Simulation summary

formula & space group & case & functional & remark & result & measured \\
\hline
La2Hg & P63/mmc & - & PBEsol & - & formation energy -0.35 eV per atom & - \\
Ba₄O₁₂Os₂V & R3̄m & - & PBE+U & - & largest spin moment on one atom 1.640 μB & - \\
TaNb4P5 & C2/m & - & optB88-vdW & - & formation energy -0.62 eV per atom & - \\
AsCa₃Sb & Pm3̄m & [110] axis strained uniaxially by -1.2% & PBEsol & - & energy relative to the unstrained cell 0.764 meV/atom; uniaxial stress, positive in tension -0.615 GPa & - \\
AgNiAsBr & R3m & at 1.5 GPa & PBE & - & volume 19.8 Å³ per atom & - \\
rutile O₂Ru & - & [001] axis strained uniaxially by -1% & PET-MAD-S 1.6 (machine-learned potential) & without LO-TO splitting & highest zone-center phonon frequency 690 cm⁻¹ & unstrained O2Ru (rutile, P42/mnm): highest zone-centre phonon = 716 cm⁻¹ (single crystal, B2g, highest of Raman-active modes only, Raman scattering) \\
BaHfN₂ & R3m & +2.4% isotropic strain within the (0001) plane & LDA & - & energy relative to the unstrained cell 13.37 meV/atom; mean in-plane stress, positive in tension 4.566 GPa & - \\
AsGaNSb & Pmm2 & - & r2SCAN+D3(BJ) & - & density of states within about 0.2 eV of the Fermi level 0.236 states/eV per atom; mean Fermi velocity 5.585 10⁵ m/s & - \\
H₃MnNa & Pm3̄m & - & PBE0 & not the ground state & net magnetic moment 0.00 μB per atom & - \\
Sr2MgWO6 & Fm-3m & +3.6% biaxial strain in the (001) plane & r²SCAN & - & volume 13.1 Å³ per atom & - \\
simple cubic Si & - & - & PET-OMAD-S (machine-learned potential) & - & volume 15.8 Å³ per atom & Si (Fd-3m): volume = 20.02 Å³/atom (300 K, diffraction) \\
wurtzite MgTe & - & - & vdW-DF-cx & without LO-TO splitting & highest zone-center phonon frequency 262 cm⁻¹ & - \\